First-principles data

AlSi3C3N (space group Pmn21) by HSE06 -> calculated Eg 2.3 eV
Cu2ZnGeTeS3 (space group Cm) by HSE06 -> calculated Eg 1.2 eV
ordered MgSn0.25Ge2.75Se6 (space group P312) by r²SCAN -> E_form -0.5 eV/atom
Er3Co2Ge3 (space group Cmcm) by r²SCAN -> B0 105 GPa
Co2ZnGa4Ge (space group P2) by r²SCAN+rVV10 -> net spin moment 0.0 Bohr magnetons per atom
sodium pyrosulphate (space group P-1) by r²SCAN -> calculated Eg 6.0 eV
CaLaPd6 (space group P4/mmm) by r²SCAN -> E_form -0.7 eV/atom
(1 0 0) Y5Ir4Ge10 surface (space group P4/mbm) by r²SCAN -> WF 4.1 eV
(1 0 0) PaPtAl surface (space group F-43m) by r²SCAN -> E_surf 1.5 J/m^2
MgTi3Fe2Zn (space group Cmmm) by r²SCAN -> modulus of elasticity in shear 56 GPa, tensile modulus 139 GPa
Hf9N8Te8 (space group Pm) by r²SCAN -> net spin moment 0.0 Bohr magnetons per atom
Hf3TaIn2B6 (space group P3m1) by r²SCAN -> ρ 10.89 g/cc, formation energy with respect to competing phases 113 meV/atom, atomization energy per atom 6.49 eV/atom, DOS(EF) 0.33 per eV per atom
SrLaAlTaO5N (space group Imm2) by r²SCAN -> E_form -3.1 eV/atom
tellurium(IV) oxide (space group C2/c) by r²SCAN+rVV10 -> volume 15 A^3/atom [experimental value: TeO2 (P41212): volume = 14.70 Å³/atom (diffraction)]
(0001) CuMo3Te6 surface (space group P3m1) by r²SCAN+rVV10 -> E_surf 0.2 J/m^2
PrNiSn3 (space group I4mm) by r²SCAN -> ρ 7.74 g/cc, DOS(EF) 0.307 per eV per atom